Formula; Symmetry; Case; Method; Remark; Result; lab value
rock-salt KBr; Fm-3m; -; B3PW91; -; computed direct band gap 6.188 eV; band gap = 7.4 eV
tetragonal GaBiPbTe4; #119; -; PBEsol; doubtful; D(E) averaged from about 0.2 eV below to about 0.2 eV above EF 0.377 states/eV per atom; -
cubic ZrV; #221; +2.4% uniaxial strain along [001]; PBE+rVV10L; -; "D(E) averaged from about 0.4 eV below to about 0.4 eV above EF 1.141 states/eV per atom; largest local magnetic moment (spin contribution) 1.949 Bohr magnetons; E_strain 2.772 meV/atom; uniaxial stress σ (positive in tension) 1.971 GPa"; -
rhombohedral ZnCaO2; #166; -; r2SCAN; -; atomic volume 12 Å³ per atom; -
rhombohedral NbTaLi2O6; #148; +0.75% uniaxial strain along [1-100]; PBE; -; "unit-cell edge length a 5.239 Å; unit-cell parameter c 13.82 Å; density 5.845 g/cm³; average distance from each atom to its closest neighbor 1.999 Å; shortest O–neighbor distance in the first coordination shell 1.993 Å; distance from O to its farthest first-shell neighbor 2.024 Å"; -
orthorhombic AgRe; #65; -; RPBE; -; atomic volume 17 Å³ per atom; -
trigonal Ga2InAlO6; #164; +1% biaxial strain in the (0001) plane; PBEsol; -; "E_strain 2.270 meV/atom; half-trace of the in-plane stress tensor (compression negative) 3.600 GPa"; -
cubic ordered Cs0.25K0.75Cl; #221; -0.8% biaxial strain in the (001) plane; CHGNet 0.3.0 (machine-learned potential); -; atomic volume 35 Å³ per atom; -